Computed values

compound, symmetry, functional, remark, net spin moment [μB per atom], experiment
NaBa7Nb4V4O24, "Cm, monoclinic", HSE, -, 0.07, -
CaPdF4, "I4/mcm, tetragonal", PBE0, -, 0.00, -
MgCd5P2Cl6, "P-3m1, trigonal", r2SCAN+rVV10, -, 0.00, -
NaGa4, "I4/mmm, tetragonal", r2SCAN+rVV10, -, 0.00, -
Ag16Sn7IrTe16Se8, Pm, r2SCAN+rVV10, -, 0.00, -
Ni7SnTa16O48, "P-1, triclinic", r2SCAN+U, the magnetic order is undecided, 0.03, -
CoFeTi4S8, "P-1, triclinic", r²SCAN, -, 0.25, -
Ca3Rh4Sn4, "I-43m, cubic", r²SCAN, -, 0.00, -
BaSn2O2(OH)2, P21/m, r2SCAN+rVV10, -, 0.00, -
Mg3CuGa3, "C2/m, monoclinic", r²SCAN, -, 0.00, -
Ag24RuSb7O32, "P1, triclinic", r²SCAN, the magnetic order is undecided, 0.05, -
RuRh, "Pmma, orthorhombic", r²SCAN, -, 0.00, -
zinc-blende CaS, -, r²SCAN, -, 0.00, -
SrAg2In, "Pnma, orthorhombic", r²SCAN, -, 0.00, -
Ba2Mg(BO3)2, "R-3m, rhombohedral", HSE, -, 0.00, -
spinel CuCr2Se4, -, r²SCAN, -, 0.75, "net moment 0.719 μB/atom (give or take 0.13, at 4.2 K, by magnetisation measurement)"